* CoGeMn₂ [P4/mmm], (001) biaxial strain, ε∥ = +3%, ε⊥ = 0: LDA net magnetization 1.6 μB/atom; vs observed: unstrained CoGeMn2 (F-43m): saturation moment per atom 0.7475 μB (polycrystal, 5 K, SQUID)
* Co₆PdRh [P6̄m2]: LDA net magnetization 1.4 μB/atom
* C₁₄H₂₄N₂NiO₁₅P₄ [C2/c], biaxial ε∥ = +2%, (001) plane: HSE06 net magnetization 0.0 μB/atom
* Ag₂Al₄CoNi [P4mm]: rVV10 net magnetization 0.1 μB/atom
* CoFe₃Nb₂ [P6₃/mmc], P = 12 GPa: MS-PBEl (remark: doubtful) net magnetization 0.4 μB/atom
* ReSe₄Zr [Cmmm]: PBEsol net magnetization 0.2 μB/atom
* CrRu₃ [Pm3̄m], at the lattice parameters of CrCo₃: PBEsol net magnetization 0.0 μB/atom
* Fe3NiSi4 [R3]: AM05 net magnetization 0.2 μB/atom
* dinickel silicide [Fm3̄m], at the lattice parameters of Pd₂Si: LDA net magnetization 0.0 μB/atom
* Ni3Co3Ga2 [Pmmm], +3.6% biaxial strain in the (001) plane: HSE06 (remark: doubtful: it relaxed to a cell whose proportions differ from the given one's by over 8%) net magnetization 0.9 μB/atom
* Fe₄MnNi₄Pt₃ [Pmmm]: optB88-vdW net magnetization 1.5 μB/atom
* L21 Co₂SiV: PBEsol net magnetization 0.7 μB/atom
* CoGaO₆Sr [P312]: PBEsol (remark: doubtful: the run may have ended in a false, metastable or unconverged electronic or spin state) net magnetization 0.0 μB/atom
* Ag₃Ti₂ [I4/mmm]: rMS-RPBEl net magnetization 0.4 μB/atom
* Mn3Sn [Fm-3m], -1.5% uniaxial strain along [001]: PBEsol+SOC (remark: not the ground state) net magnetization 1.7 μB/atom
* Co₃FeNi₆Pd₄ [Pm]: HSE06 (remark: doubtful: the cell isn't fully relaxed) net magnetization 1.2 μB/atom
* VAu4 [C2/m], +2.4% shear strain between [010] and [100]: HSE06 net magnetization 0.0 μB/atom; vs observed: unstrained VAu4 (I4/m): saturation moment per atom 0.2013 μB (pulsed-field magnetization)
* Fe2IrRh3Pt3 [Cm]: mBEEF (remark: not the ground state) net magnetization 0.9 μB/atom
* InNi₄Pt [P6̄m2]: PBEsol net magnetization 0.1 μB/atom
* Al₅Fe [P6̄2m], ↑↓↑↓ spin stacking of (0001) planes: r2SCAN net magnetization 0.0 μB/atom
* C₁₀H₂₂MnN₄O₁₆P₄ [P1̄]: rev-vdW-DF2+U net magnetization 0.1 μB/atom
* Co₃Ti₃V₂ [Immm]: PBEsol net magnetization 0.2 μB/atom
* FePt6Ni [P4/mmm]: PBEsol+SOC net magnetization 0.6 μB/atom
* L12 InNi₃, +3% shear deformation between [001] and [110]: LDA net magnetization 0.0 μB/atom